DFT results

Crystal & Space group & Case & Theory & Remark & Result & measured \\
\hline
cubic MnPbPd$_{2}$ & Fm$\bar{3}$m, #225 & (001) plane strained biaxially by -1.2% & r2SCAN & - & electronic DOS in a window of about ±0.2 eV centered on the Fermi energy 0.439 states/eV per atom; ⟨v$_{F}$⟩ 7.260 10⁵ m/s; spin polarization near E$_{F}$ 0.98 %; largest local spin magnetic moment μ$_{spin}$ 4.375 μ_B; strain-induced change in total energy 0.059 meV per atom; direction-averaged in-plane stress σ$_{ip}$ (positive for tension) -0.206 GPa & - \\
PbSe2O6 & P21/c & - & r2SCAN & - & mean nearest-neighbour (NN) distance of lead for a coordination number of 6 2.170 angstrom & - \\
trigonal Ag$_{2}$Al$_{4}$CuPt & P3m1, #156 & - & HSE06 & - & E$_{f}$ -0.37 eV per atom & - \\
monoclinic AcAgKScSe$_{4}$ & P2/m, #10 & - & PBEsol & - & E$_{f}$ -1.35 eV per atom & - \\
orthorhombic Al$_{5}$N$_{3}$O$_{3}$ & Pmm2, #25 & - & SevenNet-0 (machine-learned potential) & - & isotropic shear modulus μ (Hill approximation) 57.54 GPa; E$_{VRH}$ 149.8 GPa; Poisson's ratio ν$_{H}$ in the Hill approximation 0.301; v$_{L}$ (polycrystal) 8.344 km/s; v$_{t}$ (polycrystal) 4.450 km/s; Debye temperature from elastic constants 652.2 K & - \\
trigonal Ga$_{3}$InP$_{4}$ & P3m1, #156 & (10$\bar{1}$0) plane strained biaxially by -1.2% & LDA & - & strain-induced change in total energy 3.514 meV per atom; direction-averaged in-plane stress σ$_{ip}$ (positive for tension) -2.172 GPa & - \\
tetragonal GaN$_{2}$Y & I$\bar{4}$2d, #122 & - & mTASK & - & conduction-band effective mass 0.60 m₀ & - \\
orthorhombic GeO$_{4}$PbZn & Pmc2$_{1}$, #26 & - & r2SCAN+rVV10 & - & electronic DOS in a window of about ±0.4 eV centered on the Fermi energy 0.122 states/eV per atom & - \\
RbMgCl3 & Pm-3m & - & DD-r2SCANH & - & calculated band-gap energy 7.90 eV & - \\
rhombohedral CsErS$_{2}$ & R$\bar{3}$m, #166 & - & HSE06 & - & largest local spin magnetic moment μ$_{spin}$ 2.998 μ_B & - \\
monoclinic RaS$_{2}$ & C2/c, #15 & (001) plane strained biaxially by +1.6% & HISS & without LO-TO splitting & highest Γ-point phonon frequency 516 cm^-1 & - \\
BaLaCuS2Se & Cmcm & - & HSE06 & - & length of lattice vector a 4.188 angstrom; lattice parameter b 13.81 angstrom; c 11.12 angstrom; ρ$_{calc}$ 4.984 g/cc; mean nearest-neighbor separation 2.618 angstrom & - \\
rhombohedral GeSeSnTe & R3m, #160 & (0001) plane strained biaxially by -1.5% & r2SCAN & - & length of lattice vector a 4.142 angstrom; c 22.64 angstrom; ρ$_{calc}$ 5.894 g/cc; mean nearest-neighbor separation 2.804 angstrom; shortest center-to-vertex distance in the Sn coordination polyhedron 2.801 angstrom; longest Sn–neighbour distance in the first coordination sphere 2.801 angstrom & - \\
BaZnOTe & P3m1 & - & HSE06 & - & calculated band-gap energy 2.84 eV & - \\
BaBePH & P3m1 & - & PBEsol & - & ⟨ε$_{∞}$⟩ 9.402; static refractive index n(0) averaged over directions 3.066 & - \\
orthorhombic Al$_{4}$AsNP$_{2}$ & Pmm2, #25 & under uniaxial strain of +1% in the [001] direction & PBEsol & - & strain-induced change in total energy 0.384 meV per atom; longitudinal stress in uniaxial tension (+) or compression (−) 0.717 GPa & - \\
cubic HfZn$_{4}$Zr & F$\bar{4}$3m, #216 & - & r2SCAN & - & electronic DOS in a window of about ±0.2 eV centered on the Fermi energy 1.157 states/eV per atom & - \\
cubic MgO$_{2}$ & - & (001) plane strained biaxially by -4.5% & r2SCAN & - & calculated smallest valence-to-conduction band gap at the same k-point 4.900 eV & MgO2 (Pa-3): optical gap 4.41 eV (nanostructure, UV-Vis absorption) \\
rhombohedral LaNiPtZn & R3m, #160 & - & r2SCAN & doubtful: differences from other cells or methods may come from unequal k-meshes, smearings or other settings; without LO-TO splitting & highest Γ-point phonon frequency 225 cm^-1 & - \\
tetragonal FeNb$_{2}$ & I4/mcm, #140 & - & PBEsol & - & average volume per atom 15.2 Å3/atom & - \\
monoclinic PbSiSnSr$_{2}$ & Pm, #6 & - & r2SCAN & - & mean Pb-site bond distance (CN = 2) 2.700 angstrom & - \\
CsCuSe & Cmcm & - & optPBE-vdW & - & calculated band-gap energy 1.65 eV & - \\
Sc2Zr2BiSb & I4mm & - & PBEsol & - & calculated band-gap energy 0.00 eV & - \\
monoclinic At$_{4}$CdZn & P2/m, #10 & - & rev-vdW-DF2 & - & average volume per atom 38.4 Å3/atom & - \\